DFT results

formula  space group  system  method  remark  result  expt.
rock-salt BaO  Fm-3m  -2.4% biaxial strain in the (001) plane  DSH  -  computed smallest direct gap 4.499 eV  unstrained BaO (NaCl type, Fm-3m): smallest direct gap 3.98 eV (single crystal, 2 K, direct gap at X point)
AgInSb  Fmmm  -  SG4  -  volume 22.7 Å³/atom  -
GaAl2Sb3  Imm2  -  r2SCAN  without LO-TO splitting  top optical phonon 318 cm-1  -
Cs2SrF4  I4/mmm  -0.5% biaxial strain in the (001) plane  HSE06  without LO-TO splitting  top optical phonon 358 cm-1  -
Ag2Au2SnPbO4  C2  -  r2SCAN  -  density 9.559 g/cm³; mean distance to the nearest neighbour 2.096 Å; lattice constant a 8.388 Å; lattice constant b 9.103 Å; lattice constant c 6.051 Å; β of the conventional cell 131.3 °  -
MoCuZn  P4mm  -  AM05  -  volume 13.4 Å³/atom  -
CaAl2Te4  I422  -  PBEsol  -  static permittivity 16.1  -
PbGe2Si5  P3m1  -  LDA  without LO-TO splitting  top optical phonon 472 cm-1  -
Pt8NiPd  P4/m  -1.6% biaxial strain in the (001) plane  EAM (force field)  without LO-TO splitting  top optical phonon 192 cm-1  -
BaLa3  P4/mmm  -  PET-MAD-S 1.6 (machine-learned potential)  -  volume 40.9 Å³/atom  -
BaNb2O6  Pbam  -  WC  doubtful: it includes the strain energy of another functional's geometry  energy of formation -3.03 eV/atom  -
CsKAuCl  R3m  -  r²SCAN+D4  -  static permittivity 5.7  -
K3BiF6  R3  -  vdW-DF-cx  -  volume 19.6 Å³/atom  -
CaYS2  P6_3/mmc  -  HSE06  -  density of states within about 0.2 eV of the Fermi level 0.328 states/eV per atom  -
BaAl2PbO6  R-3  -  HSE06  -  computed band gap 4.16 eV  -
zinc-blende CdTe  F-43m  +3% uniaxial strain along [110]  r2SCAN  without LO-TO splitting  top optical phonon 136 cm-1  unstrained CdTe (F-43m): highest zone-centre phonon 141 cm⁻¹ (Raman scattering)